Computed values

According to PBE, Cu2ZnHfSe4 (C2) has a volume of 24 Å³ per atom. According to PBE, rhombohedral Cd2TiSnO6 (R3) has a volume of 13 Å³ per atom. According to PET-MAD-S 1.6 (machine-learned potential), rhombohedral SrCu2Ga (R-3m) has a volume of 21 Å³ per atom. In the lab, it shows a volume of 20.96 Å³/atom (diffraction). At the SevenNet-l3i5 (machine-learned potential) level, In3P2As (I-4m2) shows a volume of 27 Å³ per atom. According to PET-MAD-S 1.6+D3(BJ) (machine-learned potential), SnPtS4 (P2/m) has a volume of 21 Å³ per atom. At the PBE level, cubic SnSe2 (Fd-3m) shows a volume of 28 Å³ per atom. Measurements on SnSe2 (P-3m1) find a volume of 25.74 Å³/atom (diffraction). At the PBEsol level, AlInB4N3P3 (Cm) shows a volume of 11 Å³ per atom. At the PBEsol level, orthorhombic Ga4AlN5 (Imm2) shows a volume of 11 Å³ per atom. According to SevenNet-0+D3(BJ) (machine-learned potential), high-temperature tetragonal NbPO5 has a volume of 12 Å³ per atom. In experiments on NbPO5 (P4/n), the volume is 11.97 Å³/atom (diffraction). According to PBE, rutile (TiO2) has a volume of 11 Å³ per atom. In experiments on TiO2 (P42/mnm), the volume is 10.41 Å³/atom (diffraction). According to PET-OMat-S (machine-learned potential), rhombohedral Nb2VMoO6 (R3) (remark: doubtful: it relaxed to a cell whose proportions differ from the given one's by over 8%) has a volume of 12 Å³ per atom. At the PBEsol level, monoclinic Ga3AlAs2N2 (Pm) shows a volume of 16 Å³ per atom.